Q: What does WC give for trigonal CrTi2N3 (space group P-3m1, no. 164) (same cell size and shape as Ti2MoN3)?
A: The net spin moment is 0.38 μB per atom.

Task: estimate the revTPSS result for CuAl2-type chromium diantimonide (space group I4/mcm, no. 140) (spins antiparallel between neighbouring (110) planes).
Answer: net spin moment 0.00 μB per atom
In experiments on CrSb2 (I4/mcm), the saturation moment per atom is 0.4 μB (saturation moment).

Task: estimate the GGA-PBEsol result for CoAl (space group R-3m) (-2% biaxial strain in the (0001) plane) (remark: doubtful).
Answer: net spin moment 0.21 μB per atom

Task: estimate the rVV10 result for alpha-manganese monoarsenide.
Answer: net spin moment 1.37 μB per atom
Experimentally, MnAs (P63/mmc) has a saturation moment per atom of 1.7 μB (NiAs type, extrapolated to 0 K, magnetization).

Q: What does GGA-PBE give for Li10Ca3Fe2 (space group P63/mmc)?
A: The net spin moment is 0.34 μB per atom.

Q: What does DFT-LDA give for orthorhombic NbFeLiO4 (space group Imma, no. 74) ([100] axis strained uniaxially by +1.2%)?
A: The net spin moment is 0.57 μB per atom.

Q: What does r²SCAN give for rhombohedral CeB3C3 (space group R3m, no. 160) ((0001) in-plane biaxial strain of +3%)?
A: The net spin moment is 0.11 μB per atom.

Q: What does GGA-PBE give for tetragonal NiFeB2 (space group I-4m2, no. 119) ((001) in-plane biaxial strain of -2.4%)?
A: The net spin moment is 0.31 μB per atom.

Task: estimate the GGA-PBEsol result for cubic FeTiSr2O6 (space group Fm-3m, no. 225) ([110] axis strained uniaxially by -1.5%) (remark: doubtful).
Answer: net spin moment 0.20 μB per atom

Q: What does r²SCAN give for orthorhombic FeAuKF5 (space group Imma, no. 74)?
A: The net spin moment is 0.00 μB per atom.

Task: estimate the GGA-PBEsol result for ErCuSn (space group F-43m) (on the lattice of ErAuSn).
Answer: net spin moment 0.89 μB per atom

Q: What does GGA-PBE give for AgInV2O6 (space group P4/mmm) (at 16 GPa)?
A: The net spin moment is 0.01 μB per atom.